DFT results

CN₄Ti₄V (#160)
functional: DFT (PBE)
mean atomic volume: 9.5 Å³ per atom

C₅Ti₈ (#166)
functional: PET-OMat-S (machine-learned potential)
mean atomic volume: 12.4 Å³ per atom

MgLa2TiO6 (P21/c), +3% uniaxial strain along [100]
functional: MACE-MPA-0+D3(BJ) (machine-learned potential)
mean atomic volume: 12.4 Å³ per atom
expt.: unstrained MgLa2TiO6 (P21/c): volume 12.10 Å³/atom (diffraction)

KBr (Pm-3m)
functional: optB88-vdW
mean atomic volume: 30.9 Å³ per atom
expt.: KBr (Fm-3m): volume 35.94 Å³/atom (diffraction)

ordered Sb₂S₁.₅Te₁.₅ (#12), under biaxial strain of -1% in the (001) plane
functional: PET-OMat-S+D3(BJ) (machine-learned potential)
mean atomic volume: 28.0 Å³ per atom

BaO₆PbSn₂ (#38)
functional: vdW-DF
mean atomic volume: 15.4 Å³ per atom

MoReTe₈W₂ (#6), under biaxial strain of -1.6% in the (001) plane
functional: PBE+D3(BJ)
mean atomic volume: 24.3 Å³ per atom

Au2In6Sn (P-3m1), +2.4% biaxial strain in the (0001) plane
functional: SevenNet-0 (machine-learned potential)
mean atomic volume: 27.4 Å³ per atom

zinc-blende InP (F-43m), -3% biaxial strain in the (001) plane
functional: Vashishta (force field)
mean atomic volume: 24.7 Å³ per atom
expt.: unstrained InP (F-43m): volume 25.27 Å³/atom (diffraction)

LiNbS₂ (#156)
functional: SevenNet-0 (machine-learned potential)
mean atomic volume: 16.2 Å³ per atom
expt.: LiNbS2 (P63/mmc): volume 15.49 Å³/atom (diffraction)

IrLi (#187)
functional: rev-vdW-DF2
mean atomic volume: 13.4 Å³ per atom
expt.: volume 13.36 Å³/atom (diffraction)

tetragonal PTO, +3% [100] uniaxial strain
functional: DFT (PBE)
mean atomic volume: 14.1 Å³ per atom
expt.: unstrained PbTiO3 (P4mm): volume 12.67 Å³/atom (158 K, diffraction)

GeO₆Ti₂ (#21)
functional: DFT (PBEsol)
mean atomic volume: 18.8 Å³ per atom

MoSSe (#186)
functional: DFT (LDA)
mean atomic volume: 18.1 Å³ per atom

YScO3 (P63/mmc), +1.5% biaxial strain in the (0001) plane
functional: DFT (PBE)
mean atomic volume: 14.0 Å³ per atom

calcium digermanide (#191)
functional: DFT (LDA)
mean atomic volume: 21.7 Å³ per atom